MgAu2SiSe4 [I-42m]
functional: HISS+SOC
calculated smallest direct gap: 1.213 eV
hole mass (harmonic mean over directions): 0.292 m_e

RbLiSnCl6 [P312, #149], -0.8% biaxial strain in the (0001) plane
functional: r2SCAN
calculated smallest direct gap: 3.619 eV

KNaBa2Br6 [R3]
functional: r2SCAN
calculated smallest direct gap: 5.168 eV

GeSiO4 [I41md]
functional: PBE0
calculated smallest direct gap: 6.008 eV

ordered Sc0.5Al0.5N [P4/mmm, #123], at 4.5 GPa
functional: sX-LDA
calculated smallest direct gap: 1.539 eV

cubic BAs [F-43m, #216]
functional: HSE06
calculated smallest direct gap: 4.145 eV
observed: smallest direct gap 4.12 eV (298 K, ellipsometry)

ordered CdS0.2Te0.8 [R3m, #160]
functional: HSE06
calculated smallest direct gap: 1.145 eV

AuNO3 [R-3c]
functional: HSE06
calculated smallest direct gap: 1.660 eV

NaYRuH6 [F-43m, #216], -1.6% biaxial strain in the (111) plane
functional: vdW-DF-cx
calculated smallest direct gap: 2.571 eV

BaAu2SiS3Se [P1]
functional: HSEsol
calculated smallest direct gap: 2.156 eV

LiAlO2 [I-42d, #122]
functional: MS-B86bl
calculated smallest direct gap: 5.699 eV

Ba2Bi2O7 [Imma, #74]
functional: HSE06
calculated smallest direct gap: 1.809 eV

ScBiSb2Se2Te4 [Pm], +1% biaxial strain in the (010) plane
functional: DD-RSH-CAM
calculated smallest direct gap: 1.140 eV

CsBrF2 [R-3m], +1.5% biaxial strain in the (0001) plane
functional: HSE06
calculated smallest direct gap: 4.899 eV

Sc2Te3 [Immm, #71]
functional: HSE06
calculated smallest direct gap: 1.387 eV

ordered Cd0.5Zn0.5S [Pmn21, #31]
functional: r2SCAN+D3(BJ)
calculated smallest direct gap: 1.971 eV

CsBaF3 [R3c]
functional: optB88-vdW
calculated smallest direct gap: 5.719 eV

kesterite CuAgZnSnSe4
functional: HSE06
calculated smallest direct gap: 0.531 eV
observed: CuAgZnSnSe4 (alloy, I-4): band gap 1.12 eV (film)

ordered Sr0.5Ca0.5SnO3 [Imm2, #44], on the lattice of SrPbSn2O6
functional: HISS
calculated smallest direct gap: 4.303 eV

SnS2 [P42/nmc, #137]
functional: PBEsol+D3
calculated smallest direct gap: 0.932 eV
observed: SnS2 (CdI2 type, P-3m1): smallest direct gap 2.88 eV (single crystal, forbidden direct transitions, optical absorption)

SrAg2Se2 [P-3m1, #164]
functional: HSE06
calculated smallest direct gap: 1.456 eV
hole mass (harmonic mean over directions): 0.312 m_e
shear modulus (Hill average): 21.07 GPa
Young's modulus (Hill average): 55.38 GPa
elastic constant C11: 83.50 GPa
elastic constant C12: 34.43 GPa

BeZn4Se2Te3 [Cm, #8], at 2 GPa
functional: GW (G0W0@HSE06)
calculated smallest direct gap: 2.836 eV

Mg2Zn3CdSe2Te4 [C2, #5]
functional: DD-r2SCANH
calculated smallest direct gap: 2.475 eV

ZnIn2Te4 [R3m, #160]
functional: HSEsol
calculated smallest direct gap: 0.741 eV
observed: ZnIn2Te4 (phase not stated): smallest direct gap 1.87 eV (300 K, unpolarized reflection)

AlN [Fm-3m, #225], +0.8% uniaxial strain along [111]
functional: HSE06
calculated smallest direct gap: 7.153 eV
observed: AlN (F-43m): smallest direct gap 5.93 eV (film, spectroscopic ellipsometry)

ordered Cs3AuI0.5Br1.5 [C2, #5]
functional: PBEsol
calculated smallest direct gap: 3.369 eV

CuIrSiS4 [Imma], on the lattice of CuIrGeS4
functional: DD-RSH-CAM
calculated smallest direct gap: 2.239 eV

Ti3Pt3PbSi2 [Imm2], on the lattice of Ti3Pt3GeSi2
functional: r2SCAN
calculated smallest direct gap: 1.278 eV

Ga3P2Sb [I-4m2, #119], at 3 GPa
functional: LDA
calculated smallest direct gap: 0.568 eV
observed: Ga3P2Sb (alloy, F-43m): band gap 1.65 eV (film)

Pb2ZnO2Cl2 [C2/m, #12]
functional: LDA+U
calculated smallest direct gap: 2.572 eV

LiTiRhPb [F-43m, #216]
functional: HSE06
calculated smallest direct gap: 1.963 eV

Be4TeS3 [Pm]
functional: r2SCAN+rVV10
calculated smallest direct gap: 2.042 eV